Task: estimate the PBEsol result for SnGe₃STe₃ (Pm).
Answer: cell volume per atom 26.2 A^3/atom

Task: estimate the HSE12s result for yttrium vanadium selenide (YVSe₄) (I4₁/a).
Answer: calculated band gap 1.03 eV

Q: What does PBEsol give for Ba2LuPO6 (Fm-3m) (on the lattice of Ba2LuSbO6)?
A: The lowest ω_opt(Γ) (< 0 if imaginary) is -51.92 cm-1, the mean high-frequency relative permittivity is 4.583, the long-wavelength refractive index n∞ averaged over polarisation directions is 2.141 and the birefringence Δn (ne − no) is 0.000.

Experiment gives VNi3 (I4/mmm) a volume of 11.31 Å³/atom (diffraction).
Q: What does optPBE-vdW give for D022 VNi3 (I4/mmm)?
A: The cell volume per atom is 11.3 A^3/atom.

Q: What does r2SCAN give for Si₂C₃ (C2/m)?
A: The E_f is 0.59 eV per atom.

Q: What does PET-OMat-S (machine-learned potential) give for Ta4Nb2Mo (Cmmm)?
A: The Hill shear modulus is 68.22 GPa, the isotropic Young's modulus in the Voigt–Reuss–Hill (VRH) scheme is 183.7 GPa, the max. Γ phonon freq. (computed cell) is 345.9 cm-1, the alloy formation enthalpy from the P6/mmm parent compounds Ta₄Nb₃ and Ta₄Mo₃ is -16.34 meV/atom, the Voigt-Reuss-Hill Poisson ratio ν_VRH is 0.346 and the longitudinal sound velocity vl (polycrystalline) is 4.728 km/s.

Task: estimate the vdW-DF2 result for VNbO5 (P4/nmm).
Answer: calculated direct band gap 1.218 eV

Task: estimate the BEEF-vdW result for indium bismuth chloride (InBiCl₆) (P312).
Answer: calculated direct band gap 3.560 eV

Task: estimate the r2SCAN result for BiRb₂SbO₄ (C2) (remark: without LO-TO splitting).
Answer: highest Γ-point phonon frequency 611 cm-1

Task: estimate the mBEEF result for LuTaN2 (P63/mmc).
Answer: average DOS within approximately ±0.2 eV of the Fermi level 0.013 states/eV per atom

Task: estimate the r2SCAN result for ZnPbSSe (P3m1).
Answer: cell volume per atom 25.5 A^3/atom

Task: estimate the PBEsol result for Mg3ZnTe4 (P-43m) (+4.5% biaxial strain in the (111) plane).
Answer: strain energy per atom 26.19 meV/atom and mean biaxial stress (tension positive) 2.811 GPa

Q: What does HSE06 give for NbRuIrCo (Pmmm) (+0.8% biaxial strain in the (001) plane)?
A: The calculated band gap is 0.00 eV.

Experiment gives MgTiO3 (LiNbO3-type, R3c) a = 5.077, c = 13.716 Å (quenched from 21 GPa and 1600 °C, measured at ambient pressure, powder X-ray diffraction). Experiment gives unstrained MgTiO3 (hexagonal, R-3) a density of 3.85 g/cm³ (298 K).
Task: estimate the r2SCAN result for LiNbO3-type MgTiO3 (R3c) (-1.5% uniaxial strain along [0001]).
Answer: cell length a 5.084 angstrom, unit cell dimension c 13.53 angstrom, volumetric mass density 3.954 g cm⁻³, ⟨dNN⟩ 1.895 angstrom, shortest Ti nearest-neighbour distance 1.860 angstrom and distance from titanium to the furthest atom in its first coordination sphere 1.860 angstrom

Q: What does PET-OMAD-S (machine-learned potential) give for magnesium mercury zinc telluride (Mg₂HgZn₂Te₅) (R3m) (pressure: 1 GPa)?
A: The lowest ω_opt(Γ) (< 0 if imaginary) is 13.48 cm-1.

Task: estimate the PBEsol result for CrRu₂Ga intermetallic (Fm3̄m) (remark: without LO-TO splitting).
Answer: highest Γ-point phonon frequency 241 cm-1